First-principles data

crystal  space group  lab value  theory  highest magnetic moment on any atom [μB]  spontaneous magnetization [T]
CaMn2Sb2  P-3m1  ordered moment 3.46 μB (for Mn, neutron diffraction)  HSE  4.47  0.00